Benchmark for LiSr2ScB4O10 (P21/c)

Volume: calculated: r2SCAN 11.12 Å³/atom | lab: 11.08 Å³/atom (diffraction)